According to GGA-PBEsol, Li2TiF6 (P42/mnm) has a mean atomic volume of 10.6 Å^3/atom. When it is measured, the volume is 10.64 Å³/atom (diffraction).
According to GGA-PBEsol, NaLaHf2O6 (Imm2) (remark: doubtful) has an electron effective mass m* of 1.09 m₀.
At the revPBE level, the (112̄0) layered LiMoO₂ surface (R3̄m) (film 5.5 angstroms in thickness) shows a valence band maximum below the vacuum level of 3.10 eV.
At the DFT-LDA level, the (010) monoclinic InAl₃N₄ surface (Cm) (film 8.0 angstroms in thickness) (remark: doubtful: it includes the strain energy of another functional's geometry) shows a surface energy σ of 2.08 J/m^2.
According to GGA-PBEsol, the (112̄0) WC-type tantalum carbide surface (film 10.7 angstroms in thickness) has a work function of 4.16 eV. Experimentally, TaC (Fm-3m) has a work function of 3.8 eV.
According to GGA-PBE, the (110) surface of Hf2RuNi (Fm-3m) (6.8 Å film) has a work function of 4.12 eV.
At the GGA-PBE level, orthorhombic In₄AsN₂Sb (Pmm2) shows a ρ of 6.117 g/cm^3, a mean nearest-neighbour (NN) spacing of 2.378 Å, a lattice parameter a of 3.924 Å, a lattice constant b of 8.060 Å, a lattice constant c of 5.871 Å and a mean bond length at the As site for 4-fold coordination of 2.613 Å.
According to HSE, V substituting for Ti in cubic SrTiO3 (Pm-3m) (25% V) has a theoretical max. energy gap near EF of 2.059 eV, a theoretical energy of the lowest unoccupied state relative to the highest occupied state of 0.000 eV, a total spin moment ms of the cell of 1 Bohr magnetons and a largest local spin magnetic moment μ_spin of 0.856 Bohr magnetons. When undoped SrTiO3 (Pm-3m) is measured, the band gap is 3.2 eV (powder, photoelectrochemical photocurrent spectrum).
At the GGA-PBEsol level, the (112̄0) trigonal Mg₂CdZnO₄ surface (P3m1) (film 8.3 angstroms in thickness) shows a mean nearest-neighbour (NN) spacing of 1.956 Å, a slab thickness d between the centres of the outermost atoms of 7.288 Å and a minimum nearest-neighbour distance of 1.851 Å.
According to DFT-LDA, the (112̄0) trigonal Al₂NP surface (P3m1) (film 7.0 angstroms in thickness) has a surface energy σ of 0.57 J/m^2.
At the GGA-PBE level, the (001) monoclinic CoCu surface (P2/m) (film 18.2 angstroms in thickness) shows an electronic DOS in a window of about ±0.2 eV centered on the Fermi energy of 0.843 states/eV per atom, a spin polarisation in the vicinity of the Fermi level of -62.55 % and a largest local spin magnetic moment μ_spin of 1.675 Bohr magnetons.
At the rev-vdW-DF2 level, a two-dimensional crystal of monoclinic ZnTiAs₂S₈ (C2) (1 ML) shows a valence band maximum below the vacuum level of 6.10 eV.
At the GGA-PBE level, the (100) MnP-type nickel germanide surface (film 5.4 angstroms in thickness) shows a mean nearest-neighbour (NN) spacing of 2.356 Å, a slab thickness d between the centres of the outermost atoms of 4.879 Å and a minimum nearest-neighbour distance of 2.315 Å.
According to GGA-PBEsol, a neutral Sb-on-Au antisite in Mn2NiAuSb2 (R3m) (24-atom cell) has a mean radial shift ⟨Δr⟩ of the defect's first neighbours (negative if inward) of 0.075 Å and a maximum atomic displacement in the host lattice of 2.680 Å.
At the GGA-PBE level, the (010) orthorhombic Nb₂CN surface (Pmmn) (film 8.8 angstroms in thickness) (remark: doubtful) shows an electronic DOS in a window of about ±0.2 eV centered on the Fermi energy of 0.365 states/eV per atom.
According to PBEsol+D3, Sn3GeSi4C8 (R3m) (remark: doubtful: it includes the strain energy of another functional's geometry) has an alloy formation enthalpy from the R3m parent compounds SnSiC₂ and GeSiC₂ of 14.68 meV atom⁻¹.